First-principles data

PbBeAs$_2$ (R3m) | PBE | volume: 24.2 Å³/atom
Si$_2$C$_3$ (R3m), at p = 9 GPa | PET-MAD-S 1.6 (machine-learned potential) | volume: 9.0 Å³/atom
WSTe (R3m), +0.5% biaxial strain in the (0001) plane | PBE+D3(BJ) | volume: 20.7 Å³/atom
simple cubic antimony | rSCAN | volume: 29.4 Å³/atom; vs lab value: volume 31.55 Å³/atom (diffraction)
Sn$_3$As$_4$ (P-43m) | LDA | volume: 27.1 Å³/atom
NiPdCo$_6$ (Pm) | PET-OMat-S (machine-learned potential) | volume: 11.5 Å³/atom
CoVSi (Pnma) | PET-OMAD-S (machine-learned potential) | volume: 11.7 Å³/atom; vs lab value: volume 12.23 Å³/atom (293 K, diffraction)
Sn$_2$Ge$_5$Si (P3m1), uniaxial [0001] strain of +2.25% | PBEsol | volume: 25.7 Å³/atom
Au$_2$Sr (P6/mmm), (0001) in-plane biaxial strain of -1% | r2SCAN | volume: 25.3 Å³/atom; vs lab value: unstrained Au2Sr (Imma): volume 24.15 Å³/atom (diffraction)
CuAlTe2 (R3m) | PBEsol | volume: 27.0 Å³/atom
GaIn$_2$P$_3$ (P3m1), uniaxial [0001] strain of +0.75% | PET-OMat-S (machine-learned potential) | volume: 24.7 Å³/atom
wurtzite InN (P63mc), +1.5% uniaxial strain along [1-100] | GFN1-xTB (tight binding) | volume: 17.5 Å³/atom; vs lab value: unstrained InN (P63mc): volume 15.39 Å³/atom (diffraction)
yttrium niobate (YNbO$_4$) (I-4m2), (100) in-plane biaxial strain of +2.4% | PBEsol | volume: 15.0 Å³/atom; vs lab value: unstrained YNbO4 (C2/c): volume 12.36 Å³/atom (diffraction)
SnSiO$_4$ (P2$_1$) | r2SCAN | volume: 17.8 Å³/atom
beta-silicon nitride, uniaxial [1-100] strain of +1.2% | GFN1-xTB (tight binding) | volume: 11.4 Å³/atom; vs lab value: unstrained Si3N4 (P63/m): volume 10.42 Å³/atom (diffraction)
fcc copper | PBE | volume: 11.9 Å³/atom; vs lab value: volume 11.58 Å³/atom (diffraction)
Ti$_3$SrBa$_2$O$_9$ (P4mm), (100) in-plane biaxial strain of +3% | MACE-MPA-0 (machine-learned potential) | volume: 13.6 Å³/atom
AlBiSc$_2$O$_6$ (P-6m2) | SevenNet-0 (machine-learned potential) | volume: 13.2 Å³/atom
TiO2-II (Pbcn) | PBE | volume: 10.5 Å³/atom; vs lab value: TiO2 (P42/mnm): volume 10.41 Å³/atom (diffraction)
GePdO$_2$ (Imma) | r2SCAN | volume: 13.3 Å³/atom
sodium lanthanum titanate (NaLaTi$_2$O$_6$) (P4/mmm) | PBEsol | volume: 11.6 Å³/atom
TiRu$_2$Nb (Fm-3m) | PET-MAD-S 1.6 (machine-learned potential) | volume: 15.4 Å³/atom
Al$_2$Sc$_3$N$_5$ (R-3m) | AM05 | volume: 10.0 Å³/atom
Co$_2$PI (P-6m2) | PW91 | volume: 16.3 Å³/atom
Ti$_3$HfO$_8$ (C2/m), uniaxial [001] strain of -1.6% | PBE | volume: 11.1 Å³/atom
NiPdPtFe (Pmmm), (001) in-plane biaxial strain of -1.2% | PBE | volume: 13.5 Å³/atom
hexagonal diamond tin, (11-20) in-plane biaxial strain of -3% | r2SCAN | volume: 33.9 Å³/atom; vs lab value: unstrained Sn (I41/amd): volume 27.05 Å³/atom (diffraction)
TlZnScC$_2$ (P-4m2) | MACE-MPA-0 (machine-learned potential) | volume: 16.4 Å³/atom
NiNa$_2$O$_2$ (Cmc2$_1$) | MACE-MPA-0 (machine-learned potential) | volume: 12.8 Å³/atom; vs lab value: volume 11.84 Å³/atom (diffraction)
PbGaAu$_4$ (R3) | PBEsol | volume: 19.5 Å³/atom
Al$_4$Ni$_3$ (C2/m), uniaxial [010] strain of -2% | PBEsol | volume: 13.9 Å³/atom
Ga$_3$ScO$_6$ (Cm) | r2SCAN | volume: 10.6 Å³/atom